At the DFT (LDA) level, an isolated sheet of orthorhombic AlOCl [Pmmn] (3 layers) shows an ionization potential of 8.02 eV.
According to DFT-PBE, orthorhombic SiCO4(110) surface [C222_1] (13.5 Å film) has an ionization potential of 8.63 eV.
At the r2SCAN+D3(BJ) level, the (100) surface of cassiterite (SnO2) (9.7 Å film) shows an ionization potential of 8.42 eV. Experimentally, SnO2 (P42/mnm) has an ionisation energy of 8.6 eV.
At the DFT-r2SCAN level, an isolated sheet of alpha-GeS (2 layers) shows an ionization potential of 5.14 eV. In experiments on GeS (orthorhombic layered, Pnma), the ionisation energy is 5.74 eV (XPS).